Calculated properties

When Y3Hg2Al7 (R-3m) is calculated with vdW-DF2, the near-Fermi-level density of states (DOS, window half-width ≈ 0.4 eV) is 0.403 states/eV per atom. We ran MACE-MPA-0 (machine-learned potential) on ScBi<sub>3</sub>Ru<sub>2</sub>O<sub>9</sub> (C2/m) and found that its softest optical mode frequency at q = 0 (negative if unstable) is -167.4 cm^-1. We ran MACE-MPA-0+D3(BJ) (machine-learned potential) on In<sub>2</sub>Al<sub>6</sub>As<sub>6</sub>BiSb (Cm) (under +4.5% shear between [100] and [010]) and found that its strain energy is 3.521 meV per atom and its shearing stress is 0.972 GPa. When TaTi<sub>2</sub>C (Cmmm) is calculated with DFT (PBEsol), the power reflection coefficient at 589 nm is 52.31 %, the index of refraction n for 589 nm light is 3.078, the index of refraction n for 193 nm light is 1.599 and the absorption index k at 193 nm is 2.238. Measurements on WSSe (alloy, P63/mmc) find an optical gap of 1.77 eV (1 layer, micro-photoluminescence peak). When WSSe (R3m) is calculated with HSE06+D3(BJ), the calculated smallest direct gap is 2.389 eV. When NbIr2 (P6/mmm) is calculated with MACE-MPA-0 (machine-learned potential), the VRH shear modulus G is 57.85 GPa, the Hill-averaged Young's modulus is 162.4 GPa, the C11 is 450.4 GPa, the C12 is 321.1 GPa, the C13 is 161.5 GPa and the C33 is 394.8 GPa. When Ti<sub>4</sub>RhCo<sub>3</sub> (P4/mmm) (lattice fixed to that of Sc<sub>4</sub>RhCo<sub>3</sub>) is calculated with TASK (remark: doubtful), the magnetization M is 0.30 μ_B/atom. When Ag<sub>3</sub>Sn<sub>4</sub> (R-3m) is calculated with vdW-DF2 (remark: doubtful: it includes the strain energy of another functional's geometry), the ΔE<sub>f</sub> is 0.38 eV atom⁻¹.